Crystal; Space group; Method; Remark; Result; experiment
AsOBr; C2; HSE; -; "computed smallest valence-to-conduction band separation at the same k-point 3.62 eV; computed SOC-corrected band gap 3.60 eV"; -
Ag2CrTi2S6; C2/m; HSE; -; computed smallest valence-to-conduction band separation at the same k-point 1.15 eV; -
LiBi(CO3)2; R-3; r²SCAN; -; "computed smallest valence-to-conduction band separation at the same k-point 4.45 eV; computed SOC-corrected band gap 3.42 eV"; -
α-cristobalite SiO2; P41212; HSE; -; "computed smallest valence-to-conduction band separation at the same k-point 7.51 eV; computed SOC-corrected band gap 7.51 eV"; "SiO2 (P42/mnm): optical gap = 8.75 eV (single crystal, 290 K, optical absorption threshold); SiO2 (amorphous, fused silica): band gap = 8.7 eV"
ZrSn(PO4)2; C2/m; HSE; -; "computed smallest valence-to-conduction band separation at the same k-point 5.10 eV; computed SOC-corrected band gap 4.92 eV; computed lowest direct energy gap with spin–orbit effects 5.02 eV"; -
Bi2WO6; Cmc2_1; HSE; -; "computed smallest valence-to-conduction band separation at the same k-point 3.71 eV; computed SOC-corrected band gap 3.47 eV; computed lowest direct energy gap with spin–orbit effects 3.60 eV"; -
AgAlSnSe4; I-4; GW (G0W0@r²SCAN); -; "computed smallest valence-to-conduction band separation at the same k-point 2.34 eV; renormalisation factor Z at the valence-band maximum 0.76; renormalisation factor Z at the conduction-band minimum 0.79; computed SOC-corrected band gap 2.25 eV; computed lowest direct energy gap with spin–orbit effects 2.25 eV"; AgAlSnSe4 (tetragonal): band gap = 1.85 eV
CsCuInBr6; P1; HSE; -; computed smallest valence-to-conduction band separation at the same k-point 1.98 eV; -
Tl2Mo2O7; P-1; r²SCAN; -; "computed smallest valence-to-conduction band separation at the same k-point 3.02 eV; computed SOC-corrected band gap 2.96 eV"; -
K3GdAs2S8; C2/c; HSE; -; computed smallest valence-to-conduction band separation at the same k-point 2.89 eV; -
LuUF6; Fm-3m; r²SCAN+U; -; "computed smallest valence-to-conduction band separation at the same k-point 1.56 eV; computed SOC-corrected band gap 1.27 eV"; -
LuCrO2; P2/c; r²SCAN+U; -; computed smallest valence-to-conduction band separation at the same k-point 0.95 eV; -
La2MgRuO6; R-3; r²SCAN; -; computed smallest valence-to-conduction band separation at the same k-point 0.61 eV; -
Li8OBr3Cl3; R-3m; r²SCAN; -; computed smallest valence-to-conduction band separation at the same k-point 4.90 eV; -
BaHoAgSe3; Cmcm; r²SCAN+rVV10; 4f levels left out; computed smallest valence-to-conduction band separation at the same k-point 1.89 eV; -
CuNiIO6; P4_2nm; HSE; -; computed smallest valence-to-conduction band separation at the same k-point 1.13 eV; -
Sb3O4F; P2/c; r²SCAN; -; "computed smallest valence-to-conduction band separation at the same k-point 3.27 eV; computed SOC-corrected band gap 3.01 eV"; -
CeCuOTe; P2_1/m; HSE; -; computed smallest valence-to-conduction band separation at the same k-point 2.10 eV; -
Rb4PoO; Cmcm; HSE; -; "computed smallest valence-to-conduction band separation at the same k-point 1.86 eV; computed SOC-corrected band gap 1.68 eV; computed lowest direct energy gap with spin–orbit effects 1.80 eV"; -
C5H10N2O; Cc; HSE; -; "computed smallest valence-to-conduction band separation at the same k-point 5.81 eV; computed SOC-corrected band gap 5.53 eV"; -
Tl2PtBr2Cl2; Pmm2; r²SCAN+rVV10; -; "computed smallest valence-to-conduction band separation at the same k-point 1.85 eV; computed SOC-corrected band gap 1.22 eV"; -
Ca2Ag3F7; Cmc21; HSE; -; "computed smallest valence-to-conduction band separation at the same k-point 3.38 eV; computed SOC-corrected band gap 3.23 eV"; -
CsRbRu2S4; Cm; r²SCAN+rVV10; -; computed smallest valence-to-conduction band separation at the same k-point 0.31 eV; -
CsPuF5; C2/c; HSE; -; computed smallest valence-to-conduction band separation at the same k-point 3.75 eV; -
Tl3PrS3; P21/m; r²SCAN+rVV10; 4f levels left out; "computed smallest valence-to-conduction band separation at the same k-point 1.82 eV; computed SOC-corrected band gap 1.34 eV; computed lowest direct energy gap with spin–orbit effects 1.75 eV"; -
KY3F10-type KYb3F10; -; HSE; -; computed smallest valence-to-conduction band separation at the same k-point 6.46 eV; -
RbPd(SO4)2; C2/m; HSE; -; computed smallest valence-to-conduction band separation at the same k-point 2.20 eV; -
double perovskite Ca3WO6; -; HSE; -; "computed smallest valence-to-conduction band separation at the same k-point 4.91 eV; computed SOC-corrected band gap 4.64 eV; computed lowest direct energy gap with spin–orbit effects 4.82 eV"; band gap = 3.6 eV (powder, diffuse reflectance)
Tl2BaP4O12; I-4; HSE; -; "computed smallest valence-to-conduction band separation at the same k-point 5.97 eV; computed SOC-corrected band gap 5.26 eV; computed lowest direct energy gap with spin–orbit effects 5.59 eV"; -
Sr2GdWO6; C2/m; HSE; -; computed smallest valence-to-conduction band separation at the same k-point 1.31 eV; -
Pb(OH)2; Cm; HSE; -; "computed smallest valence-to-conduction band separation at the same k-point 3.73 eV; computed SOC-corrected band gap 3.11 eV; computed lowest direct energy gap with spin–orbit effects 3.48 eV"; -
GdFe(CN)6·4H2O; Cmcm; HSE; -; computed smallest valence-to-conduction band separation at the same k-point 2.85 eV; -